{"formula": "Mg2ZrCu intermetallic", "sg": "I4/mmm, #139", "xc": "r2SCAN-L", "DOS within ~0.2 eV of E_F [states/eV per atom]": 0.499}
{"formula": "copper thorium antimonide Cu2ThSb2", "sg": "P-3m1, #164", "case": "keeping the Na2ThSb2 lattice", "xc": "DFT-r2SCAN", "average distance from each atom to its closest neighbor [Å]": 2.835, "⟨d_NN⟩ (Cu site, 7-fold coordination) [Å]": 2.914}
{"formula": "Ba4AsSbBr2", "sg": "P2/m, #10", "xc": "DFT-PBEsol", "remark": "doubtful", "static k value": 16.5}
{"formula": "Hf2ZrAl6 intermetallic", "sg": "P6/mmm, #191", "xc": "DFT-r2SCAN", "DOS within ~0.2 eV of E_F [states/eV per atom]": 0.417}
{"formula": "Rb2Li4PSb", "sg": "Pmm2", "xc": "optPBE-vdW", "bulk elastic modulus [GPa]": 19}
{"formula": "Cu3Sn4 intermetallic", "sg": "C2/m, #12", "case": "shear strain of +2.25% between the [100] and [010] directions", "xc": "DFT-r2SCAN", "remark": "without LO-TO splitting", "maximum zone-center phonon frequency (no LO-TO splitting) [1/cm]": 184}
{"formula": "wurtzite ZnTe", "sg": "P63mc", "case": "at 0.5 GPa", "xc": "DFT-r2SCAN", "volume change [%]": -0.988}
{"formula": "cadmium telluride (CdTe)", "sg": "Pnma, #62", "xc": "DFT-PBEsol", "κ_l,avg (300 K) [W m⁻¹ K⁻¹]": 1.096, "direction-averaged lattice contribution to the thermal conductivity at 300 K with every element isotopically pure [W m⁻¹ K⁻¹]": 1.101, "measured": "CdTe (F-43m): thermal conductivity = 7.5 W/(m K) (300 K)"}
{"formula": "CaYCu2Ga4 intermetallic", "sg": "Amm2, #38", "xc": "DFT-PBEsol", "wavenumber of the lowest-lying optical phonon at the Brillouin zone centre (negative if imaginary) [1/cm]": 90.67, "e-ph coupling constant": 0.252, "electron mean free path at 300 K [nm]": 10.56}
{"formula": "cesium lanthanum lead fluoride CsLaPbF6", "sg": "P3, #143", "xc": "DFT-HSE06", "atomic volume [Å³/atom]": 17.4}
{"formula": "lithium iridium sulfide LiIrS2", "sg": "R-3m, #166", "xc": "SOGGA", "atomic volume [Å³/atom]": 15.5}
{"formula": "SrGaPO", "sg": "P3m1, #156", "xc": "PBEsol+D3", "E_f [eV atom⁻¹]": -1.66}
{"formula": "Lu2PdAg intermetallic", "sg": "P4/mmm, #123", "xc": "vdW-DF-cx", "wavenumber of the lowest-lying optical phonon at the Brillouin zone centre (negative if imaginary) [1/cm]": 74.18}
{"formula": "rock-salt InN", "sg": "Fm-3m", "case": "-2.4% biaxial strain in the (110) plane", "xc": "rSCAN", "atomic volume [Å³/atom]": 12.2, "measured": "unstrained InN (P63mc): volume = 15.39 Å³/atom (diffraction)"}
{"formula": "Ti3Pd5", "sg": "P4/mmm", "case": "+3% biaxial strain in the (001) plane", "xc": "DFT-PBEsol", "wavenumber of the lowest-lying optical phonon at the Brillouin zone centre (negative if imaginary) [1/cm]": 53.77}
{"formula": "Pb4O2SBr2", "sg": "C2/m", "xc": "MACE-MPA-0 (machine-learned potential)", "E_f [eV atom⁻¹]": -1.11}
{"formula": "CdZn3S2Se2", "sg": "Amm2", "xc": "PET-OMat-S (machine-learned potential)", "bulk elastic modulus [GPa]": 57}
{"formula": "MnFe5 intermetallic", "sg": "F-43m, #216", "case": "at 5 GPa", "xc": "DFT-r2SCAN", "remark": "without LO-TO splitting", "maximum zone-center phonon frequency (no LO-TO splitting) [1/cm]": 474}
{"formula": "Ba2RhPd intermetallic", "sg": "R3m, #160", "case": "uniaxial [1-100] strain of +0.75%", "xc": "PET-OMAD-S (machine-learned potential)", "remark": "without LO-TO splitting", "maximum zone-center phonon frequency (no LO-TO splitting) [1/cm]": 184}
{"formula": "Ta2SiP", "sg": "P4mm, #99", "xc": "DFT-r2SCAN", "DOS within ~0.2 eV of E_F [states/eV per atom]": 0.454, "avg. Fermi velocity v_F [10⁵ m/s]": 4.710, "orientationally averaged unscreened plasma frequency [eV]": 4.496, "free-carrier plasma energy in the ab plane [eV]": 5.121, "ω_p ∥ c [eV]": 2.862, "directionally averaged resistivity–mean free path product [10⁻¹⁶ Ω m²]": 13.63}
{"formula": "tungsten niobium germanide WNbGe2", "sg": "P-6m2, #187", "xc": "r2SCAN+SOC", "atomic volume [Å³/atom]": 16.4}
{"formula": "sodium chromium titanium sulfide NaCrTiS4", "sg": "Cm, #8", "case": "at 10 GPa", "xc": "DFT-HSE06", "atomic volume [Å³/atom]": 17.0}
{"formula": "Sc3Pb intermetallic", "sg": "Pm-3m, #221", "xc": "DFT (LDA)", "atomic volume [Å³/atom]": 21.7}
{"formula": "B19 MoRh", "sg": "Pmma, #51", "xc": "DFT-PBEsol", "DOS within ~0.2 eV of E_F [states/eV per atom]": 0.763, "avg. Fermi velocity v_F [10⁵ m/s]": 5.110, "G_Hill [GPa]": 151.5, "VRH Young's modulus [GPa]": 388.4, "polycrystalline Poisson's ratio ν (Hill average)": 0.282, "v_L (polycrystal) [km s⁻¹]": 6.561}